In the lab, ThSi2 (ThSi2 type (tI12), I41/amd) shows a band gap of 0 eV (a metal, no gap). LDA gives thorium disilicide (ThSi2) (Fm-3m, no. 225) a calculated E_gap of 0.00 eV.

PBEsol gives LiFeO2 (C2/m) a calculated E_gap of 0.00 eV.

PET-OMAD-S (machine-learned potential) predicts that TiMoC2 (P4/mmm, no. 123) has an enthalpy of formation of -0.49 eV/atom.

Experimentally, In2O3 (Ia-3) has a band gap of 2.8 eV (indirect). r2SCAN predicts that indium oxide (In2O3) (P-3m1, no. 164) has a calculated E_gap of 1.32 eV.

In experiments on unstrained MnTe (Fm-3m), the volume is 26.73 Å³/atom (diffraction). MACE-MPA-0 (machine-learned potential) gives manganese telluride (MnTe) (P6_3/mmc, no. 194) (ε_biax = +1% in the (11-20) plane) a V/N of 24.2 A^3/atom.

GW (G0W0 from PBE) gives Al3GaS6 (R3, no. 146) (+2.25% uniaxial deformation along [0001]) a calculated E_gap of 2.65 eV.

SevenNet-l3i5 (machine-learned potential) predicts that Zr2CO (R-3m, no. 166) (P = 7.5 GPa) has a V/N of 12.4 A^3/atom.

r2SCAN gives NiHfF6 (Fm-3m, no. 225) (remark: doubtful: it includes the strain energy of another functional's geometry) an enthalpy of formation of -3.42 eV/atom.

SevenNet-l3i5 (machine-learned potential) gives TiHf2O6 (C222, no. 21) a compression modulus of 69 GPa.

PBE gives CrMnBi2 (P-3m1, no. 164) a V/N of 23.6 A^3/atom.

PBE0 gives SnSiC2 (P-4m2, no. 115) a calculated E_gap of 2.81 eV.

PBE+U predicts that tetragonal barium titanate (P4mm, no. 99) (remark: doubtful) has a softest optical mode frequency at q = 0 (negative if unstable) of 123.0 cm-1.